Simulation summary

Ca5V3O13 (P63/m) | hybrid DFT (HSE06) | theoretical minimum direct band gap 3.43 eV
wurtzite-stannite CdLi2GeS4 | hybrid DFT (HSE06) | theoretical minimum direct band gap 3.46 eV | theoretical band gap with SOC 3.45 eV; vs experiment: band gap = 3.1 eV (powder, diffuse reflectance), optical gap = 3.1 eV (diffuse-reflectance spectroscopy)
AlAgLi2F6 (R3) | hybrid DFT (HSE06) | theoretical minimum direct band gap 5.46 eV | theoretical band gap with SOC 5.30 eV
YS2 (C2/m) | hybrid DFT (HSE06) | theoretical minimum direct band gap 3.13 eV | theoretical band gap with SOC 2.86 eV